Calculated properties

- 1T-hafnium(IV) selenide (P-3m1), isolated sheet, 3 layers: DFT-r2SCAN electron affinity 5.1 eV
- rhombohedral CdHgSeTe(11-20) surface (R3m), 6.7 Å film: DFT-PBEsol ionization potential 5.2 eV
- wurtzite cadmium(II) sulfide: PBEsol+D3(BJ) volume 24 Å³ per atom [lab value: volume = 25.12 Å³/atom (diffraction)]
- tetragonal RuNiSi4(101) surface (P4/mmm), 9.5 Å film: DFT-PBEsol mean distance to the nearest neighbour 2.329 Å, distance between the film's outermost nuclei 7.704 Å, shortest distance between two atoms 2.278 Å
- rhombohedral BiSbSeTe2 (R3m), isolated sheet, 1 layer: PBE+D3(BJ) mean electron effective mass 0.10 electron masses
- inverse perovskite Sm3InN: DFT-PBE formation energy -0.8 eV per atom
- triclinic In5AlAs6 (P1), Sn on the In site (site 2 of 5), 1 in 10: vdW-DF (remark: doubtful: it includes the strain energy of another functional's geometry) substitution energy 0.6 eV
- rhombohedral KYF2I2 (R3m), S on the I site (6-fold site), 1 in 8: r2SCAN+rVV10 (remark: doubtful: the moment doesn't fit the electron count, so bands are partly filled on this k-mesh) calculated widest gap near the Fermi level 1.259 eV, calculated gap between filled and empty levels 0.000 eV
- rutile-type vanadium difluoride, H on the F site, under +0.5% of biaxial strain in the (001) plane, 1 in 16: PW91 net spin moment of the cell 24 μB, largest spin moment on one atom 2.721 μB
- rhombohedral In2Ga2AlAs5(11-20) surface (R3m), 8.4 Å film: DFT-PBE ionization potential 5.0 eV
- orthorhombic cadmium monoantimonide (CdSb) (Pbca), (001) surface, 8.5 Å film: DFT-HSE06 electron affinity 3.6 eV
- scheelite lanthanum orthoniobate, neutral La vacancy, 24-atom cell: DFT-PBEsol mean outward shift of the defect site's first shell of neighbours 0.199 Å, largest shift of a host atom 0.413 Å
- tetragonal BST 50/50 (BaSrTi2O6) (P4mm), Hf on the Ti site (6-fold site), 1 in 6: DFT-PBE lattice constant a 4.008 Å, lattice constant c 8.165 Å, mean distance from the doped site to its 6 nearest neighbours 2.084 Å, change in volume per atom 2.008 %
- triclinic HfSn3Ge2Si2O16 (P1): MACE-MPA-0 (machine-learned potential) (remark: doubtful: the cell and its end members may not have kept one structure) energy of mixing from Sn2GeSiO8 and Hf2GeSiO8 in the C2 structure 3.931 meV/atom
- cubic titanium(IV) carbide, neutral C vacancy, 32-atom cell, Ti-rich: DFT-r2SCAN formation energy -1.0 eV
- orthorhombic Sn2S3Te (Ima2), N on the S site (site 1 of 2), 1 in 12: DFT-r2SCAN lattice constant a 7.293 Å, lattice constant b 10.88 Å, lattice constant c 7.526 Å, mean distance from the doped site to its 3 nearest neighbours 2.124 Å, change in volume per atom -5.113 %